DFT results

Formula & Space group & Method & Remark & Result & measured \\
\hline
AgBiP$_2$Se$_6$ & R-3 & rev-vdW-DF2 & - & lattice parameter along the a axis 6.689 Å; c-axis length 39.579 Å & a = 6.644, c = 39.636 Å (powder X-ray diffraction) \\
A15 Zr$_3$Au & Pm-3n & rVV10 & - & lattice parameter along the a axis 5.561 Å & a = 5.482 Å (A15) \\
EuTiO3 & Pm-3m & r2SCAN+D3 & - & lattice parameter along the a axis 3.887 Å & a = 3.897 Å (perovskite type) \\
vacancy-ordered double perovskite Cs$_2$TeBr$_6$ & - & AM05 & - & lattice parameter along the a axis 11.236 Å & a = 10.888 Å (diffraction) \\
MAX-phase Ti$_2$GeC & - & r2SCANh & - & lattice parameter along the a axis 3.066 Å; c-axis length 12.941 Å & a = 3.07, c = 12.93 Å (MAX phase) \\
Na & Im-3m & LDA & - & lattice parameter along the a axis 4.053 Å & a = 4.22 Å (bcc) \\
B19 TiPd & - & PBE+D3 & - & lattice parameter along the a axis 4.531 Å; unit-cell parameter b 2.755 Å; c-axis length 4.827 Å & a = 4.55 Å (powder, X-ray diffraction, on the paper's own axes) \\
anti-CdI2-type Ta$_2$C & - & PBE+D3 & - & lattice parameter along the a axis 3.097 Å; c-axis length 4.924 Å & a = 3.091 Å (α, hexagonal) \\
demicheleite-(Br) (BiSBr) & - & AM05 & it relaxed far from the starting structure & lattice parameter along the a axis 8.025 Å; unit-cell parameter b 4.001 Å; c-axis length 11.523 Å & a = 8.155, b = 4.064, c = 9.86 Å (powder X-ray diffraction, on the paper's own axes) \\
La2O2(SO4) & C2/c & PBEsol & - & lattice parameter along the a axis 14.319 Å; unit-cell parameter b 4.257 Å; c-axis length 8.323 Å; lattice angle β 107.01 deg & a = 14.349, b = 4.285, c = 8.386 Å (powder, neutron and X-ray diffraction, on the paper's own axes) \\
A15 V$_3$Ir & - & r2SCAN & - & lattice parameter along the a axis 4.756 Å & a = 4.785 Å (Cr3Si type) \\
rock-salt CsH & - & LDA & - & lattice parameter along the a axis 6.096 Å & a = 6.38 Å (NaCl type (B1)) \\
Ru2VGe & Fm-3m & vdW-DF2 & - & lattice parameter along the a axis 6.172 Å & - \\
TlTaS$_3$ & Pnma & vdW-DF-cx & - & lattice parameter along the a axis 9.124 Å; unit-cell parameter b 3.476 Å; c-axis length 14.172 Å & a = 9.228, b = 3.503, c = 14.209 Å (diffraction, on the paper's own axes) \\
cubic perovskite CsCaCl3 & Pm-3m & LAK & - & lattice parameter along the a axis 5.397 Å & a = 5.396 Å (perovskite) \\
Heusler Ni$_2$ZrSn & - & vdW-DF-cx & - & lattice parameter along the a axis 6.241 Å & a = 6.266 Å (diffraction) \\
rhombohedral SbI$_3$ & R-3 & AM05 & it relaxed far from the starting structure & lattice parameter along the a axis 7.601 Å; c-axis length 36.541 Å & a = 7.48 Å (BiI3 type) \\
Rb$_2$CuVS$_4$ & Fddd & LDA & - & lattice parameter along the a axis 5.297 Å; unit-cell parameter b 12.882 Å; c-axis length 22.548 Å & a = 5.448, b = 13.31, c = 23.431 Å (293 K, diffraction, on the paper's own axes) \\
lacunar spinel GaNb$_4$S$_8$ & - & PBEsol & - & lattice parameter along the a axis 9.921 Å & a = 9.987 Å (50 K, diffraction) \\
marcasite CrSb$_2$ & - & PBE+U & - & lattice parameter along the a axis 6.409 Å; unit-cell parameter b 7.232 Å; c-axis length 3.280 Å & a = 6.027, b = 6.874, c = 3.272 Å (diffraction, on the paper's own axes) \\
orthorhombic GeS & Pnma & r2SCAN+D4 & - & lattice parameter along the a axis 10.619 Å; unit-cell parameter b 3.596 Å; c-axis length 4.454 Å & a = 10.481, b = 3.646, c = 4.299 Å (diffraction, on the paper's own axes) \\
spinel ZnCr$_2$Se$_4$ & - & rev-vdW-DF2 & - & lattice parameter along the a axis 10.524 Å & a = 10.497 Å (spinel) \\
Nb$_2$CAs MAX phase & - & rev-vdW-DF2 & - & lattice parameter along the a axis 3.326 Å; c-axis length 11.943 Å & a = 3.31, c = 11.9 Å (MAX phase) \\
orthorhombic ZnSb & - & BEEF-vdW & - & lattice parameter along the a axis 6.392 Å; unit-cell parameter b 7.897 Å; c-axis length 8.288 Å & a = 6.205, b = 7.746, c = 8.103 Å (orthorhombic ZnSb, 300 K, powder XRD, on the paper's own axes) \\